compound & space group & system & functional & calculated smallest direct gap [eV] & observed \\
\hline
tungsten molybdenum sulfide (WMoS4) & Pm & +0.5% biaxial strain parallel to (001) & HSE06@PBE & 2.114 & unstrained Mo0.5W0.5S2 (alloy, 2H, P63/mmc): smallest direct gap 1.94 eV (80 K, reflectance spectroscopy) \\
Ga4As3P & P-43m & - & r2SCAN meta-GGA & 1.250 & Ga4As3P (alloy, F-43m): band gap 1.72 eV (film, photoluminescence) \\
MoSSe & P-6m2 & - & HSE06@PBE & 1.483 & - \\
ZnSnS2 & - & sheet & HSE06 hybrid DFT & 2.802 & - \\
Mo2SSe3 & Pmn21 & - & rev-vdW-DF2 & 1.176 & - \\
GeSiO4 & P63mc & - & GLLB-SC & 7.162 & - \\
HgZn3Te4 & P3m1 & -1.5% biaxial strain in the (11-20) plane & GGA-PBE & 0.474 & - \\
YGaN2 & R-3m & - & LAK & 2.486 & - \\
gallium aluminum arsenide (GaAlAs2) & R3m & - & HSE06 hybrid DFT & 1.904 & - \\
sodium indium iodide (NaInI4) & - & sheet & PBE0@PBE & 3.258 & - \\
zinc tin oxide (ZnSnO3) & R32 & +2% (0001) biaxial strain, out-of-plane dimension fixed & HSE06@PBE & 2.847 & unstrained ZnSnO3 (R-3): optical gap 3.7 eV (at an unstated temperature, by optical absorption) \\
cubic BaZrO3 & Pm-3m & +1.6% uniaxial strain parallel to [111] & vdW-DF2 & 3.260 & unstrained BaZrO3 (cubic perovskite, Pm-3m): smallest direct gap 4.89 eV (UV-visible transmittance) \\